DFT results

3C-silicon carbide in #216 was studied in GW (G0W0@LDA), where its theoretical bandgap equals 2.29 eV. As measured, SiC (F-43m) has a band gap of 2.3 eV.
monoclinic CuCl<sub>2</sub> (copper(II) chloride) in #14 was studied in PBE+D3(BJ) (remark: doubtful), where its unit-cell parameter c equals 6.319 Å.
Within optB88-vdW, monoclinic Sn<sub>2</sub>Hf<sub>2</sub>Se<sub>3</sub>S<sub>5</sub> in #8 (+1.5% shear strain between [010] and [100]) is found to have a theoretical bandgap of 0.00 eV.
Within GGA-PBE, tetragonal In<sub>4</sub>Cu in #139 is found to have a volume per atom of 23.6 Å³/atom.
Within GFN1-xTB (tight binding), tetragonal Si<sub>2</sub>GeC in #115 (-1.6% uniaxial strain along [110]) is found to have a density of states N(E) averaged over approximately E<sub>F</sub> ± 0.2 eV of 0.115 states/eV per atom, an E<sub>strain</sub> of 1.673 meV per atom and a tension-positive uniaxial stress of -1.951 GPa.
CoRu3Si4 in Pm was studied in GGA-PBE, where its unit-cell parameter a equals 5.686 Å, its lattice parameter b equals 2.959 Å, its unit-cell parameter c equals 6.288 Å, its density equals 7.447 g/cm3, its average nearest-neighbor distance equals 2.398 Å and its conventional unit cell angle β equals 90.03 deg.
B2 FeV (-1.5% biaxial strain in the (001) plane) was studied in GGA-PBEsol, where its density of states N(E) averaged over approximately E<sub>F</sub> ± 0.2 eV equals 1.340 states/eV per atom, its average band velocity magnitude at E<sub>F</sub> equals 2.762 10⁵ m/s, its spin polarization near E<sub>F</sub> equals 60.90 %, its maximum spin magnetic moment on a single atom equals 0.870 μB, its E<sub>strain</sub> equals 3.248 meV per atom and its average in-plane stress (tensile positive) equals -3.066 GPa. As measured, unstrained FeV (Pm-3m) has an ordered moment of 0.9 μB (for Fe, ordered alloy, sublattice average, slight atomic disorder, neutron diffraction).
cubic ZnLa<sub>3</sub> in #221 was studied in optB88-vdW, where its heat of formation equals -0.08 eV per atom.
Within PW91, rhombohedral Au<sub>3</sub>K<sub>3</sub>Sb<sub>2</sub> in #166 (+1.5% uniaxial strain along [0001]) is found to have a theoretical bandgap of 1.20 eV.
monoclinic Ge<sub>3</sub>SnO<sub>8</sub> in #10 was studied in GW (G0W0@PBE), where its theoretical smallest valence-to-conduction band gap at the same k-point equals 3.131 eV.
trigonal platinum dibismuthide in #157 (-3% biaxial strain in the (0001) plane, other dimensions held) was studied in GGA-PBE, where its density of states N(E) averaged over approximately E<sub>F</sub> ± 0.2 eV equals 0.364 states/eV per atom and its average in-plane stress (tensile positive) equals -4.989 GPa.
Within GGA-PBEsol, SiSn in Cm (-1% biaxial strain in the (001) plane) is found to have a volume per atom of 26.4 Å³/atom.
cubic Ni (nickel) in #225 was studied in LDA, where its density of states N(E) averaged over approximately E<sub>F</sub> ± 0.2 eV equals 1.601 states/eV per atom, its average band velocity magnitude at E<sub>F</sub> equals 2.940 10⁵ m/s, its spin polarization near E<sub>F</sub> equals -78.53 %, its modulus of rigidity (Hill average) equals 114.7 GPa, its Young's modulus E in the Hill approximation equals 301.5 GPa and its c<sub>11</sub> equals 353.5 GPa. In the lab, it shows a shear modulus of 77 GPa (approximate), a Young's modulus of 214 GPa (fcc) and a C11 of 246.5 GPa (fcc).
Within rev-vdW-DF2, PbSi2C2Sn in P3m1 is found to have a theoretical bandgap of 0.00 eV.
tetragonal tungsten trioxide in #129 was studied in GW (G0W0@PBE), where its theoretical bandgap equals 1.12 eV. As measured, WO3 (P21/c) has a band gap of 2.7 eV (indirect).
Within r²SCAN, monoclinic TaHfC<sub>2</sub> in #6 is found to have a heat of formation of -0.99 eV per atom.